Task: estimate the PET-OMat-S (machine-learned potential) result for SrAgZnGa [#160].
Answer: V/N 24.5 Å³/atom

Task: estimate the EAM (force field) result for Ta2Co [#140] (+1% biaxial strain in the (110) plane).
Answer: V/N 15.9 Å³/atom
In the lab, unstrained Ta2Co (I4/mcm) shows a volume of 15.49 Å³/atom (diffraction).

Task: estimate the mBEEF result for Sr2GeAl7 [P-4m2].
Answer: V/N 22.2 Å³/atom

Q: What does HSE06 give for InAu2Bi [#6] (remark: doubtful: it relaxed to a cell whose proportions differ from the given one's by over 8%)?
A: The V/N is 22.9 Å³/atom.

Task: estimate the r2SCAN result for GaB3As3Sb [#156].
Answer: V/N 16.9 Å³/atom

Task: estimate the HSE06 result for MgZn4SeTe4 [#160].
Answer: V/N 28.7 Å³/atom

Q: What does PBEsol give for Ba2TaMnO6 [#225] (remark: not the ground state)?
A: The V/N is 13.0 Å³/atom.

Q: What does HSE06 give for Pd2Ag3 [#12]?
A: The V/N is 16.5 Å³/atom.